DFT-PBE predicts that Rh$_6$B$_2$Sn$_5$ (P-62m) (-0.8% uniaxial strain along [11-20]) has a calculated band gap of 0.0 eV.
DFT-PBEsol gives TiTaRu2 (P4/mmm) a bulk modulus B of 251 GPa.
revPBE predicts that a sheet of ScSbSeTe$_2$ has a formation energy of -0.8 eV/atom.
MACE-MPA-0 (machine-learned potential) gives TiNiSi4 (P2/c) an average volume per atom of 13 Å³ per atom.
DFT-PBEsol predicts that TaWAl6 (P4/mmm) has a formation energy of -0.2 eV/atom.
GW (G0W0@PBE) predicts that AsB$_3$O$_6$ (C2) (+3% uniaxial strain along [001]) has a calculated min. direct gap of 7.097 eV.
DFT (LDA) predicts that ZrCo$_6$Ge$_6$ (P6/mmm) (+1.6% biaxial strain in the (11-20) plane) has a N(E) within ~0.4 eV of E$_F$ of 0.761 states/eV per atom, a total energy per atom referenced to zero strain of 8.524 meV atom⁻¹ and an avg. in-plane stress (+ = tension) of 6.639 GPa.
DFT-PBE gives Sn$_2$GeSeTe$_2$ (P3m1) a formation energy of -0.3 eV/atom.
hybrid DFT (HSE06) gives zinc-blende GaAs (F-43m) (at 3 GPa) a calculated band gap of 1.6 eV. As measured, GaAs (zincblende, F-43m) at ambient pressure has a band gap of 1.42 eV (298 K).
DFT-PBE gives TaSbO$_5$ (Cmmm) (at 10 GPa) a unit-cell edge length a of 7.481 Å, a lattice constant b of 8.802 Å, a c-axis lattice parameter of 7.466 Å, a mass per unit volume of 5.170 g/cm^3, a mean NN distance of 1.879 Å and a min. Ta–1NN distance of 1.837 Å.
DFT-PBEsol predicts that InFe$_3$O$_6$ (R3) (+3% biaxial strain in the (0001) plane) has an average volume per atom of 11 Å³ per atom.
GFN1-xTB (tight binding) predicts that anatase TiO2 (I41/amd) (-3% biaxial strain in the (110) plane) (remark: without LO-TO splitting) has a highest phonon wavenumber at q = 0 (without LO–TO splitting) of 592 cm⁻¹. When unstrained TiO2 (anatase, I41/amd) is measured, the highest zone-centre phonon is 639 cm⁻¹ (powder, Raman).
DFT-PBE predicts that ZrPtSi (F-43m) has a formation energy of -1.0 eV/atom.
DFT-PBE predicts that Zr$_2$As$_3$PS$_{12}$ (Pm) (+2.25% shear strain between [001] and [010]) (remark: doubtful) has a ⟨ε$_∞$⟩ of 7.039 and an orientationally averaged refractive index in the long-wavelength limit of 2.653.
DFT-PBEsol gives MgHgSe$_2$ (Pm) (-0.5% biaxial strain in the (001) plane) a maximum distance from Mg to its first-shell neighbors of 2.573 Å and a relative change in the (001) interplanar spacing of 0.510 %.
DFT-PBE gives Ag3NbS4 (P-43m) a formation energy of -0.5 eV/atom.
EAM (force field) gives Fe$_2$Co$_3$Ni$_3$ (R-3m) a Voigt–Reuss–Hill shear modulus of 36.93 GPa, a Young's modulus E in the Hill approximation of 102.5 GPa, a stiffness matrix element C11 of 267.7 GPa, a stiffness matrix element C12 of 112.9 GPa, a stiffness matrix element C13 of 75.40 GPa and a stiffness matrix element C33 of 308.1 GPa.
SevenNet-0 (machine-learned potential) gives Li$_2$TaSbO$_6$ (R-3) (remark: without LO-TO splitting) a highest phonon wavenumber at q = 0 (without LO–TO splitting) of 816 cm⁻¹.
PBE+U gives CaCoSn$_2$O$_6$ (C2/c) a formation energy of -2.2 eV/atom.
DFT-PBE predicts that AuGa$_2$ (P4/mmm) has a calculated band gap of 0.0 eV. Measurements on AuGa2 (CaF2 type, Fm-3m) find a band gap of 0 eV (a metal, no gap).
r2SCAN+rVV10 predicts that AlN (P-6m2) (started as WC type) has an average volume per atom of 9 Å³ per atom. In the lab, AlN (P63mc) shows a volume of 10.43 Å³/atom (diffraction).
MEAM (force field) predicts that omega-phase Ti (at 2 GPa) has a softest optical mode frequency at q = 0 (negative if unstable) of 72.15 cm⁻¹.
DFT (LDA) gives Hf$_2$SnSiO$_8$ (I-4m2) (+1.5% biaxial strain in the (001) plane) a total energy per atom referenced to zero strain of 6.179 meV atom⁻¹ and an avg. in-plane stress (+ = tension) of 5.516 GPa.
DFT-PBEsol gives a sheet of ZnCdCl$_4$ a CBM depth below vacuum of 3.7 eV.